DFT results

At the LDA level, Mg2STe (P3m1) shows a calculated minimum direct band gap of 1.354 eV.

According to HSE06, ordered AlP<sub>0.4</sub>As<sub>0.6</sub> (No. 5) has a calculated minimum direct band gap of 2.579 eV.

According to HSE06, Mg<sub>2</sub>CdZnS<sub>4</sub> (No. 156) has a calculated minimum direct band gap of 3.115 eV.

According to WC, Rb<sub>2</sub>LiYF<sub>6</sub> (No. 225) has a calculated minimum direct band gap of 6.998 eV.

According to HISS, In<sub>2</sub>Ga<sub>4</sub>AlP<sub>7</sub> (No. 44) (uniaxial strain ∥ [100]: -1%) has a calculated minimum direct band gap of 2.398 eV.

According to DD-RSH-CAM, rhombohedral WS<sub>2</sub> has a calculated minimum direct band gap of 2.507 eV. When WS2 (R3m) is measured, the smallest direct gap is 2.06 eV (3R, 77 K, A exciton transition energy, exciton binding not added).

According to HLE16, Mg<sub>2</sub>AgGaS<sub>4</sub> (No. 121) has a calculated minimum direct band gap of 3.554 eV.

According to rev-vdW-DF2, WSe<sub>2</sub> (No. 160) (constrained to the WS<sub>2</sub> lattice) has a calculated minimum direct band gap of 1.568 eV. Experiment gives WSe2 (P63/mmc) a smallest direct gap of 1.69 eV (as the energy of the A exciton, extrapolated to 0 K, by reflectance contrast spectroscopy, on a flake 20 nm thick).

At the HSE06 level, cubic CaZrF<sub>6</sub> shows a calculated minimum direct band gap of 9.271 eV.

At the HSE06 level, LiScC (No. 216) (uniaxial strain ∥ [111]: +2%) shows a calculated minimum direct band gap of 1.678 eV.

At the mBJ level, Zn3S2Se (I-4m2) (-1.5% biaxial strain in the (100) plane, other dimensions held) shows a calculated minimum direct band gap of 3.353 eV.

At the HSEsol level, RaAl<sub>2</sub>Br<sub>6</sub> (No. 146) (constrained to the RaGa<sub>2</sub>Br<sub>6</sub> lattice) shows a calculated minimum direct band gap of 4.439 eV.